DFT results

Crystal, Symmetry, Case, lab value, Theory, Volume [Å³/atom]
SiO2 (silicon dioxide), Ibam, -2.4% [100] uniaxial strain, unstrained SiO2 (P3221): volume = 12.55 Å³/atom (diffraction), Tersoff (force field), 14.1
InGa2P2As, P1, -, -, r2SCAN, 22.8
Ni3Sn, P63/mmc, -, volume = 12.89 Å³/atom (diffraction), PBEsol, 12.4
ZrTi3Ge2, I4mm, -, -, r2SCAN+D3(BJ)-ATM, 17.0